Formula, Space group, Case, experiment, Theory, Remark, Result
Nb₆CoRh, "Pm3̄, no. 200", 1 + 1 superlattice, -, r2SCAN-L, -, N(E) within ~0.4 eV of EF 0.964 states/eV per atom
ordered Mg₂.₅Cd₂.₅Y, "Pmmm, no. 47", 1 + 1 superlattice, -, r2SCAN+rVV10, -, N(E) within ~0.4 eV of EF 0.477 states/eV per atom
Mo₂FeCoIr₄, "Pmmm, no. 47", 1 + 1 superlattice, -, HSE06 hybrid DFT, -, N(E) within ~0.4 eV of EF 0.581 states/eV per atom
ordered TlAgSe₀.₅S₀.₅, "P4mm, no. 99", 1 + 1 superlattice, -, DFT (PBEsol), -, formation energy -0.19 eV atom⁻¹
IrSnS, "P2₁/c, no. 14", -, -, PET-OMat-S (machine-learned potential), -, B0 129 GPa
BaSrZn2Si2, P4mm, -, -, DFT (PBEsol), -, average volume per atom 23.5 Å3/atom
RbScSeS, "Pm, no. 6", 1 + 1 superlattice, -, HSE06 hybrid DFT, -, formation energy -1.84 eV atom⁻¹
Fe2CoGa, F-43m, -, -, r2SCAN meta-GGA, -, 193 nm refractive index 1.517; extinction coefficient at 193 nm 1.709
ordered In₀.₅Ga₀.₅Se, -, "two-dimensional crystal, two layers, turned 180°, Se over Se", -, HSE06+D3(BJ), doubtful, CBM depth below vacuum 3.90 eV
bct Sn, I4/mmm, -, "Sn (tetragonal, I41/amd): Poisson's ratio = 0.33 (298 K)", WC, -, C33 61.28 GPa; C44 11.58 GPa; Poisson's ratio (Hill) 0.394
LiAuSe, "Cmcm, no. 63", -, -, HSE06 hybrid DFT, -, a-axis lattice constant 4.756 Å; lattice parameter b 10.87 Å; lattice parameter c 5.837 Å; mass density 6.227 g/cm^3; mean distance to the closest neighbouring atom 2.479 Å; average distance between Se and its 4 nearest neighbours 2.495 Å
Hf₄CuZnGa₂, "R3̄m, no. 166", -, -, r2SCAN meta-GGA, -, N(E) within ~0.4 eV of EF 0.553 states/eV per atom
ordered Mo₀.₂₅W₀.₇₅, "Immm, no. 71", -, -, rev-vdW-DF2, -, N(E) within ~0.4 eV of EF 0.527 states/eV per atom
Au₃CuIn, "P3m1, no. 156", -, -, r2SCAN meta-GGA, -, N(E) within ~0.4 eV of EF 0.328 states/eV per atom
Pd2Al, I4/mcm, -, -, r2SCAN meta-GGA, -, formation energy -0.70 eV atom⁻¹
LiYbAg₂P₂, "P3̄m1, no. 164", -, -, r2SCAN meta-GGA, "doubtful: the average over energy may be far from the value at the Fermi level itself, and can even change the other way", N(E) within ~0.4 eV of EF 1.797 states/eV per atom
MnFeNi₄Ga₂, "P4/mmm, no. 123", -, -, PBEsol+DMFT, -, largest paramagnetic-state d-shell local moment at long times 3.344 μB; largest instantaneous d-shell magnetic moment 3.531 μB
rock-salt YN, "Fm3̄m, no. 225", -, volume = 14.50 Å³/atom (diffraction), vdW-DF-cx, -, average volume per atom 14.4 Å3/atom
AuCu₂, "Cmcm, no. 63", -, -, MACE-MPA-0 (machine-learned potential), -, average volume per atom 14.2 Å3/atom
L12 TiRh₃, -, -, -, DFT (PBEsol), -, formation energy -0.65 eV atom⁻¹
HfNi4Ag, F-43m, -, -, r2SCAN meta-GGA, -, formation energy -0.32 eV atom⁻¹
ordered NbTaAl₀.₅Ga₀.₅, "P3̄m1, no. 164", 2 + 2 superlattice, -, r2SCAN meta-GGA, -, formation energy -0.22 eV atom⁻¹
A-type Y2O3, P-3m1, -, Y2O3 (Ia-3): volume = 14.89 Å³/atom (diffraction), r2SCAN meta-GGA, -, average volume per atom 13.5 Å3/atom
AgCu₃Au₃In, "P6̄m2, no. 187", 1 + 1 superlattice, -, PET-MAD-S 1.6 (machine-learned potential), -, arithmetic mean of the Voigt and Reuss shear moduli 17.46 GPa; Hill Young's modulus EH 49.78 GPa; C11 125.2 GPa; C12 109.9 GPa; C13 93.54 GPa; C33 163.4 GPa
CaYSeS, "P4/mmm, no. 123", 1 + 1 superlattice, -, MACE-MPA-0 (machine-learned potential), -, average volume per atom 23.5 Å3/atom
ordered Hf₀.₅Ti₀.₅Br₁.₅Cl₁.₅, "P31m, no. 157", 1 + 1 superlattice, -, r2SCAN+D3(BJ), "doubtful: the k-mesh, or the interpolation on it, may be too coarse", total magnetic moment per atom 0.07 μ_B/atom
InSn, "P3̄m1, no. 164", 4 + 4 superlattice, "InSn (phase not stated): band gap = 0 eV (a metal, no gap)", HSE06 hybrid DFT, -, calculated E_gap 0.00 eV
Ba₂AgIrS₄, "Amm2, no. 38", 2 + 2 superlattice, -, HSE06 hybrid DFT, -, N(E) within ~0.4 eV of EF 0.221 states/eV per atom
ordered Cd₀.₅Hg₀.₅S, "P4/nmm, no. 129", 2 + 2 superlattice, -, CHGNet 0.3.0 (machine-learned potential), -, average volume per atom 22.2 Å3/atom
Zr₄CuP, "P4/mcc, no. 124", -, -, DFT-LDA, doubtful: it includes the strain energy of another functional's geometry, formation energy -0.60 eV atom⁻¹
CoFeAl₄, "P4/mmm, no. 123", -, -, PET-OMat-S (machine-learned potential), -, formation energy -0.38 eV atom⁻¹
CaCdSi2O6, P4/mmm, 1 + 1 superlattice, -, DFT-LDA, doubtful: it includes the strain energy of another functional's geometry, formation energy -2.75 eV atom⁻¹